First-principles data

Calculations on hcp Y (space group P6₃/mmc, no. 194) with DFT (PBE) yield a volume of 32.8 Å^3/atom. Experiment gives Y (P63/mmc) a volume of 33.79 Å³/atom (diffraction).